Within HISS, ordered Cs₀.₅Rb₀.₅MgSb₀.₇₅As₀.₂₅ [I4mm] (keeping the Cs₂K₂Mg₄Sb₃As lattice) is found to have a calculated band gap of 1.86 eV.
ordered In₀.₂Al₀.₈P₀.₂As₀.₈ [R3m] was studied in HSE06, where its calculated smallest direct gap equals 1.887 eV.
AgMnF₆ [R-3] was studied in SevenNet-l3i5 (machine-learned potential), where its bulk modulus equals 23 GPa.
Within rVV10, C7H9N [C2/c] (at 3 GPa) (remark: without LO-TO splitting) is found to have a highest zone-center phonon frequency of 3108 cm-1.
ordered Ti₃Te₀.₅S₀.₅ [Pm] was studied in r2SCAN+rVV10, where its volume equals 16.6 Å³/atom.
Within EV93, AlB₄NP₄ [R3m] is found to have a density of states within about 0.2 eV of the Fermi level of 0.147 states/eV per atom.
Within PET-MAD-S 1.6 (machine-learned potential), SnIn₃Au₈ [R3m] is found to have a volume of 20.6 Å³/atom.
Within HSE06, In₄AgCuAu₂Te₈ [Amm2] is found to have a calculated band gap of 0.36 eV.
Within SevenNet-0 (machine-learned potential), PbZrSr₂O₆ [I4/m] is found to have a formation energy of -2.49 eV/atom.
AuAg₃Ti₃ [Cmmm] (biaxial ε∥ = -0.8%, (010) plane) was studied in PET-OMat-S (machine-learned potential), where its energy relative to the unstrained cell equals 1.173 meV/atom and its mean in-plane stress, positive in tension equals -1.335 GPa.
GaAlCuCo₂Ti [Pmm2] (ordered Pmm2 structure with 0% unlike-atom pairs) was studied in r²SCAN, where its density of states within about 0.4 eV of the Fermi level equals 0.554 states/eV per atom and its energy relative to the Pmm2 order with 50% unlike pairs equals -2.863 meV/atom.
YFeB [P4/nmm] (at 4 GPa) was studied in r²SCAN (remark: doubtful: it relaxed to a cell whose proportions differ from the given one's by over 8%), where its density of states within about 0.2 eV of the Fermi level equals 0.581 states/eV per atom, its spin polarisation near the Fermi level equals -28.66 % and its largest spin moment on one atom equals 1.819 μB.
Al₆Ba₄O₁₂Te [I-43m] was studied in r²SCAN, where its shear modulus (Hill average) equals 42.48 GPa, its Young's modulus (Hill average) equals 110.3 GPa, its elastic constant C11 equals 133.3 GPa, its elastic constant C12 equals 69.86 GPa and its elastic constant C44 equals 51.67 GPa.
GeAs2S2Te2 [Pmm2] (on the lattice of GeSb2S2Te2) was studied in r²SCAN, where its density of states within about 0.4 eV of the Fermi level equals 0.278 states/eV per atom.
Cu5Zn2Ga [I4/mmm] (+3.6% uniaxial strain along [110], other dimensions held) was studied in v2-sregTM, where its density of states within about 0.2 eV of the Fermi level equals 0.291 states/eV per atom.
Within MACE-MPA-0 (machine-learned potential), lithium triniobate (LiNb₃O₈) [P2₁/c] is found to have a formation energy of -2.70 eV/atom.
Zn₄Co₃Fe [P4/mmm] (keeping the FeCo₃Al₄ lattice) was studied in r²SCAN, where its density of states within about 0.2 eV of the Fermi level equals 0.958 states/eV per atom, its spin polarisation near the Fermi level equals -58.71 % and its largest spin moment on one atom equals 2.702 μB.
Within PBEsol, In₈Au [I4/mmm] is found to have a volume of 23.9 Å³/atom.
Within AM05, InPdF₆ [P-1] (remark: doubtful: the average over energy may be far from the value at the Fermi level itself, and can even change the other way) is found to have a density of states within about 0.2 eV of the Fermi level of 0.602 states/eV per atom.
Within HSE06, GaBN2 [R3m] is found to have a calculated band gap of 4.15 eV.
Within mBEEF, HfSc₅N₅ [C2/m] (external pressure of 9 GPa) is found to have a density of states within about 0.4 eV of the Fermi level of 0.269 states/eV per atom.
Cu3AsSeS3 [Amm2] was studied in LDA (remark: doubtful: it includes the strain energy of another functional's geometry), where its formation energy equals -0.26 eV/atom.
Ta6CN5 [Amm2] was studied in r²SCAN, where its formation energy equals -1.23 eV/atom.
CuCoRhTa [F-43m] was studied in LDA, where its formation energy equals -0.27 eV/atom.
Within LDA, KCrOsO6 [P312] is found to have a net magnetic moment of 0.25 μB/atom.
Within PET-OMat-S (machine-learned potential), GaNbHfC [P-6m2] (keeping the TiNbGaC lattice) is found to have an elastic constant C44 of 147.4 GPa, a Poisson's ratio (Hill average) of 0.263, a longitudinal speed of sound in a polycrystal of 6.000 km/s, a transverse speed of sound in a polycrystal of 3.405 km/s and an elastic Debye temperature of 464.8 K.
Within HSE06, Cd₂MgTe₃ [Cc] is found to have a shortest distance from Cd to its first shell of neighbours of 2.840 Å and a longest distance from Cd to its first shell of neighbours of 2.845 Å.
CdAg₂SiS₃Te [Pm] was studied in PBEsol, where its mean electron effective mass equals 0.14 m_e.
Bi₂Sc₂Rb₂S [I4/mmm] was studied in HSE06, where its calculated band gap equals 0.00 eV.
W3NbS2Se4Te2 [P3m1] was studied in LDA, where its density of states within about 0.4 eV of the Fermi level equals 0.291 states/eV per atom.
In the lab, unstrained SiO2 (hexagonal, P3121) shows a band gap of 8.9 eV (direct). Within HSE06, silicon(IV) oxide (SiO₂) [P2₁/c] (biaxial ε∥ = -1.5%, (100) plane) is found to have a calculated band gap of 7.43 eV.
In experiments on RuCoFeGe (F-43m), the saturation moment per atom is 1.25 μB (5 K, isothermal magnetisation). Within PBEsol, RuCoFeGe [P3m1] (ordered P3m1 structure with 67% unlike-atom pairs) is found to have a net magnetic moment of 1.16 μB/atom.